DFT results

We ran DFT (r2SCAN) on Ti2TaCo3 (Imma, orthorhombic) and found that its lattice parameter a is 4.076 Å, its lattice parameter b is 6.544 Å, its lattice constant c is 11.77 Å, its volumetric mass density is 9.592 g/cm3, its average nearest-neighbour interatomic distance is 2.511 Å and its minimum nearest-neighbour distance is 2.467 Å.
When fcc ruthenium is calculated with DFT (r2SCAN), the lattice parameter a is 3.784 Å.
We ran hybrid DFT (HSE06) on ruthenium incorporated on the zirconium sublattice in orthorhombic perovskite calcium zirconate (1 in 8) and found that its lattice parameter a is 5.735 Å, its lattice parameter b is 7.948 Å, its lattice constant c is 5.556 Å, its avg. dopant–NN distance (6 neighbors) is 2.011 Å and its ΔV/V (per-atom volumes) is -1.432 %.
When Sc2RuPd (P4/mmm, tetragonal) is calculated with DFT (r2SCAN), the lattice parameter a is 3.254 Å, the lattice constant c is 6.415 Å, the volumetric mass density is 7.272 g/cm3, the average nearest-neighbour interatomic distance is 2.783 Å and the minimum nearest-neighbour distance is 2.761 Å.
When Ga7AlSb8 (Amm2, orthorhombic) is calculated with DFT (r2SCAN), the lattice parameter a is 8.734 Å, the lattice parameter b is 8.734 Å and the lattice constant c is 12.14 Å.
When Bi substituting for Ti in LiNbO3-type MgTiO3 (R3c) (1 in 8) is calculated with DFT (r2SCAN), the lattice parameter a is 5.120 Å, the lattice constant c is 13.88 Å, the avg. dopant–NN distance (3 neighbors) is 2.132 Å and the ΔV/V (per-atom volumes) is 3.223 %.
When Cs3IrF6 (C2/m, monoclinic) is calculated with DFT (PBEsol), the lattice parameter a is 11.25 Å, the lattice parameter b is 6.422 Å and the lattice constant c is 6.959 Å.
We ran DFT (PBEsol) on manganese incorporated on the titanium sublattice (16-fold site) in η-carbide-type Ti4Cu2O (1 in 16) and found that its lattice parameter a is 11.28 Å, its avg. dopant–NN distance (2 neighbors) is 2.237 Å and its ΔV/V (per-atom volumes) is -0.569 %.
When iron incorporated on the germanium sublattice in orthorhombic copper germanate (1 in 6) is calculated with r²SCAN+rVV10 (remark: not the ground state), the lattice parameter a is 8.172 Å, the lattice parameter b is 2.941 Å, the lattice constant c is 4.804 Å, the avg. dopant–NN distance (4 neighbors) is 1.871 Å and the ΔV/V (per-atom volumes) is -0.885 %.
When lead incorporated on the tin sublattice (site 1 of 5) in Sn5Ge5Si6 (P1, triclinic) (1 in 10) is calculated with DFT (r2SCAN), the lattice parameter a is 4.133 Å, the lattice parameter b is 7.230 Å, the lattice constant c is 14.18 Å, the avg. dopant–NN distance (4 neighbors) is 2.669 Å and the ΔV/V (per-atom volumes) is 0.481 %.
When Ga5Al2P7 (R3m) is calculated with DFT (r2SCAN), the lattice parameter a is 3.861 Å and the lattice constant c is 66.20 Å.
We ran DFT (r2SCAN) on AuCu2GeTe4 (I-42m, tetragonal) and found that its lattice parameter a is 6.060 Å and its lattice constant c is 11.95 Å.
We ran DFT (PBEsol) on InAl5Sb6 (Pm, monoclinic) and found that its lattice parameter a is 7.620 Å, its lattice parameter b is 4.407 Å and its lattice constant c is 10.77 Å.
We ran hybrid DFT (HSE06) on chlorine incorporated on the oxygen sublattice (site 2 of 3) in La2WO6 (P21/c, monoclinic) (4.17% Cl) and found that its lattice parameter a is 5.650 Å, its lattice parameter b is 6.236 Å, its lattice constant c is 9.449 Å, its average distance from the dopant site to its nearest neighbor is 2.791 Å and its ΔV/V (per-atom volumes) is 1.701 %.
When zinc incorporated on the gallium sublattice in Ta4GaP (P4/mcc, tetragonal) (1 in 4) is calculated with DFT (r2SCAN), the lattice parameter a is 6.138 Å, the lattice constant c is 5.121 Å, the avg. dopant–NN distance (10 neighbors) is 2.673 Å and the ΔV/V (per-atom volumes) is -0.189 %.
We ran DFT (r2SCAN) on Pb2CdS2Se (I4/mmm, tetragonal) and found that its lattice parameter a is 4.180 Å and its lattice constant c is 17.55 Å.
We ran DFT (r2SCAN) on MgAg2TiS4 (I-4) and found that its lattice parameter a is 5.741 Å, its lattice constant c is 10.99 Å, its volumetric mass density is 3.815 g/cm3, its average nearest-neighbour interatomic distance is 2.368 Å and its average nearest-neighbor distance around Ag (CN = 4) is 2.552 Å.
As measured, RhSn4 (I41/acd) has c = 22.8 Å (295 K, X-ray diffraction). When RhSn4 (I41/acd) is calculated with DFT (r2SCAN), the lattice parameter a is 6.290 Å, the lattice constant c is 23.58 Å, the volumetric mass density is 8.227 g/cm3, the average nearest-neighbour interatomic distance is 2.746 Å and the minimum nearest-neighbour distance is 2.746 Å.
We ran DFT (r2SCAN) on SrHOBr (P63mc, hexagonal) and found that its lattice parameter a is 4.194 Å and its lattice constant c is 10.59 Å.
We ran DFT (r2SCAN) on CoGa2 (Fddd) and found that its lattice parameter a is 4.721 Å, its lattice parameter b is 8.799 Å, its lattice constant c is 16.21 Å, its volumetric mass density is 7.826 g/cm3, its average nearest-neighbour interatomic distance is 2.415 Å and its minimum nearest-neighbour distance is 2.408 Å.
We ran DFT (PBEsol) on Co5Cu2 (C2/m, monoclinic) and found that its lattice parameter a is 10.77 Å, its lattice parameter b is 2.463 Å, its lattice constant c is 6.073 Å, its volumetric mass density is 9.389 g/cm3, its average nearest-neighbour interatomic distance is 2.419 Å and its cell angle beta (conventional cell) is 112.1 degrees.
We ran DFT (r2SCAN) on MgSc4In3 (Pmma, orthorhombic) and found that its lattice parameter a is 10.27 Å, its lattice parameter b is 6.539 Å and its lattice constant c is 5.323 Å.
When La2PdIn2 (C2/m, monoclinic) is calculated with DFT (r2SCAN), the lattice parameter a is 12.42 Å, the lattice parameter b is 4.084 Å, the lattice constant c is 13.02 Å, the volumetric mass density is 7.019 g/cm3, the average nearest-neighbour interatomic distance is 2.876 Å and the cell angle beta (conventional cell) is 118.4 degrees.
When Ba2P7Br (P21/m, monoclinic) is calculated with hybrid DFT (HSE06), the lattice parameter a is 6.351 Å, the lattice parameter b is 6.932 Å and the lattice constant c is 11.97 Å.